DFT results

Calculations on GeSeS (space group #14) with r²SCAN+rVV10 yield a theoretical density of 3.90 g/cm3, a ΔE vs. competing phases of 17 meV/atom and a cohesive energy of the solid of 3.61 eV atom⁻¹. Experiment gives GeSeS (β) a density of 3.6 g/cm³ (after shock compression).
Calculations on Ba2Ti3TaAs4O2 (space group #65) with r²SCAN yield a specific surface energy of the easiest face in its most favourable termination of 0.58 J m⁻² and a work function ϕ of the energetically favoured termination of the easiest-to-form crystal face of 1.11 eV.
With HSE, we obtain for CuHgBe2GaTe5 (space group #4) a theoretical lowest direct bandgap of 1.66 eV and a theoretical band gap including spin-orbit coupling of 1.40 eV.
Calculations on FeW4(N3)23NF (space group #1) with r²SCAN+rVV10 yield a theoretical density of 2.75 g/cm3, a ΔE vs. competing phases of 664 meV/atom and a cohesive energy of the solid of 4.44 eV atom⁻¹.
Calculations on Ba4SrH4(CN2)3 (space group #127) with an estimate of Ce³⁺'s light (PBEsol ΔSCF and a learned potential's force constants) yield an estimated Ce³⁺ Stokes shift of 0.66 eV and a predicted full width at half maximum of each of the two Ce³⁺ emission sub-bands at 300 K of 427 meV.
With r²SCAN+rVV10, we obtain for KNbSe2 (space group P-6m2) a theoretical lowest direct bandgap of 1.15 eV.
With r²SCAN+rVV10, we obtain for SmSn2O3Cl (space group #129) (remark: 4f levels left out) a theoretical bandgap energy of 1.26 eV.
With r²SCAN, we obtain for BaNb2O4 (space group #60) a magnetic moment per atom of 0.00 μB/atom.
With r²SCAN+rVV10, we obtain for K(HNO3)2(NO3) (space group P1) an E_form of -0.70 eV atom⁻¹.
With r²SCAN+rVV10, we obtain for CsHf25C20Sb10 (space group #12) a modulus of rigidity (G) of 34 GPa and a Young's modulus (Y) of 87 GPa.
Calculations on CuTa15Si6N24 (space group #189) with r²SCAN yield a Wulff-averaged surface energy of 1.57 J m⁻², an area fraction of the dominant facet family in the Wulff shape of 62 %, a degree of flatness of the equilibrium particle shape of 3.03, an elongation of the Wulff shape of 1, a degree of sphericity of the equilibrium crystal habit of 0.74 and a nanoparticle formation energy (size 5 nm) of -1.056 eV atom⁻¹.
Calculations on Mn2Fe5O2N6 (space group #160) with r²SCAN yield an E_form of -0.52 eV atom⁻¹.
Calculations on barium oxide (space group #194) with HSE yield a theoretical lowest direct bandgap of 3.50 eV. In experiments on BaO (NaCl type, Fm-3m), the smallest direct gap is 3.98 eV (single crystal, 2 K, direct gap at X point).
With RPBE, we obtain for a (0 0 1)-oriented surface of FeNi15Cu4 (space group #11) a RPBE adsorption energy of O of 0.15 eV, an adsorption energy of CO calculated with the RPBE functional of -1.07 eV and a relative adsorption energy E_ad(O) − E_ad(CO) at the RPBE level of 1.22 eV.
Calculations on Li4Ca3Si2N6 (space group #12) with r²SCAN+rVV10 yield a magnetic moment per atom of 0.00 μB/atom.
With r²SCAN, we obtain for In4Nb7Mo5O24 (space group #38) a theoretical density of 5.44 g/cm3, a ΔE vs. competing phases of 126 meV/atom, a cohesive energy of the solid of 5.95 eV atom⁻¹ and a N(E_F) of 0.11 per eV per atom.
Calculations on Ga2TaSbO8 (space group #15) with r²SCAN yield a theoretical density of 7.43 g/cm3, a ΔE vs. competing phases of 13 meV/atom and a cohesive energy of the solid of 5.43 eV atom⁻¹.
With r²SCAN+rVV10, we obtain for the (111) surface of In2SiF6 (space group Fm-3m) an ionization potential (IP) of 6.58 eV.
Calculations on Mn2Ir3Pd2 (space group #139) with r²SCAN yield a theoretical density of 14.92 g/cm3, a ΔE vs. competing phases of 52 meV/atom, a cohesive energy of the solid of 5.43 eV atom⁻¹ and a N(E_F) of 0.57 per eV per atom.
With r²SCAN, we obtain for La3CuO3Se2 (space group #129) an E_form of -2.87 eV atom⁻¹.
With HSE, we obtain for CuFeMo2O8 (space group #15) an E_form of -1.69 eV atom⁻¹.
Calculations on a (1 1 -2)-oriented surface of Ba2NiPd2PtTl2In2 (space group #6) (nonmagnetic calculation) with r²SCAN yield a surface energy per unit area of 0.68 J m⁻².
Calculations on NaBa4Lu3H6O6 (space group #167) with r²SCAN yield a magnetic moment per atom of 0.00 μB/atom.
With r²SCAN, we obtain for Ti4Pb2C3 (space group R-3m) (remark: the magnetic order is undecided) a magnetic moment per atom of 0.05 μB/atom.
Calculations on PbTiSnO6 (space group #102) with HSE yield a theoretical bandgap energy of 2.99 eV.
With r²SCAN, we obtain for Ni4GeSi7 (space group #215) a volume of 13.3 Å³ per atom.
Calculations on CuGaCl4 (space group I-4) with r²SCAN yield a magnetic moment per atom of 0.00 μB/atom.
Calculations on CuZn3B6O13 (space group #8) with r²SCAN+U yield a modulus of rigidity (G) of 89 GPa and a Young's modulus (Y) of 233 GPa.
With HSE, we obtain for KCuHfTeSe2 (space group #63) a theoretical lowest direct bandgap of 0.56 eV and a theoretical band gap including spin-orbit coupling of 0.44 eV.
Calculations on the (10-110) surface of Hf4TiN5 (space group R-3m) with r²SCAN (remark: on (1 0 −1 10), with the saddle 0.55 eV below the gas) yield an activation barrier E_a for dissociative adsorption of H2O(g) calculated with the r2SCAN functional of 0.00 eV.
Calculations on KMg2V4Si8O24 (space group #3) with r²SCAN (remark: the magnetic order is undecided) yield a magnetic moment per atom of 0.00 μB/atom.
Calculations on the (011) surface of Fe2Al3Si3 (space group P21/c) (no spin) with r²SCAN yield an E_vac − E_F of 4.48 eV.